Sb2SeTe2 (R3m), 2D sheet, N = 2 layers
functional: HSE06@PBE
remark: doubtful
electron affinity (EA): 3.9 eV

GeSi4C4Sn (Cm), neutral C interstitial, 30-atom cell
functional: DFT (PBE)
near-Fermi-level density of states (DOS, window half-width ≈ 0.4 eV): 0.063 states/eV per atom

VW2NbS8 (Pmm2), neutral S vacancy (site 4 of 4), 24-atom cell
functional: PBE+D3(BJ)
near-Fermi-level density of states (DOS, window half-width ≈ 0.4 eV): 0.235 states/eV per atom
maximum atom-resolved spin moment: 0.000 Bohr magnetons

Si3CGe2 (P3m1), neutral germanium vacancy (site 2 of 2), 24-atom host supercell, chemical potentials taken from the elemental phases
functional: DFT-LDA
defect formation energy: 1.7 eV

SnS2 (Fd-3m), (001) surface, 5.2 Å film
functional: DFT (PBE)
ionization potential: 5.9 eV
measured: SnS2 (2H polytype, hexagonal layered, P-3m1): ionisation energy = 6.44 eV (single crystal, (001) face, 300 K, XPS valence band and secondary electron cut-off)

Hf2CN (P-1), molybdenum-on-hafnium substitution (next to 2 C and 4 N), substitution level 1/16
functional: DFT-LDA
remark: doubtful: it includes the strain energy of another functional's geometry
energy of substitution: 2.9 eV

MgHg4S5 (I-4m2), (100) surface, 4.1 Å film
functional: DFT (PBEsol)
ionization potential: 5.6 eV

Sn3Ge5 (P3m1), neutral tin-on-germanium antisite (site 4 of 5), calculated in a cell of 32 atoms
functional: DFT (PBE)
mean radial shift ⟨Δr⟩ of the defect's first neighbours (negative if inward): 0.105 Å
largest host-atom relaxation distance: 0.121 Å

(11-20)-oriented WC-type TaC surface, thickness t = 7.6 Å
functional: DFT (PBEsol)
⟨dNN⟩: 2.140 Å
separation of the film's two opposite outermost atomic planes: 5.812 Å
separation of the closest pair of atoms: 2.038 Å

RuRhO4 (P21/c)
functional: DFT (PBE)
lattice parameter a: 5.496 Å
b lattice parameter: 4.521 Å
unit-cell parameter c: 5.510 Å
mass density: 6.965 g/cm³
⟨dNN⟩: 1.955 Å
β (conventional cell): 111.1 °

Ga2TeSe (P3m1), 2D sheet, 1-layer
functional: HSE06@PBE
remark: doubtful
electron affinity (EA): 3.5 eV

alpha-MgH2 (P42/mnm), (001) surface, 13.5 Å film
functional: DFT (PBEsol)
ionization potential: 5.3 eV

CdHfO3 (C2/m), (001) surface, 14.1 Å film
functional: DFT (PBE)
electron affinity (EA): 3.6 eV

(11-20)-oriented Cd2STe surface (R3m), thickness t = 8.9 Å
functional: PET-OMAD-S (machine-learned potential)
E_surf: 0.2 J m-2

(100)-oriented InGaS2 surface (Pmn21), thickness t = 5.7 Å
functional: DFT (PBEsol)
E_surf: 0.7 J m-2

stishovite (SiO2) (P42/mnm)
functional: HSE06@PBE
calculated bandgap: 7.7 eV
measured: optical gap = 8.75 eV (single crystal, 290 K, optical absorption threshold)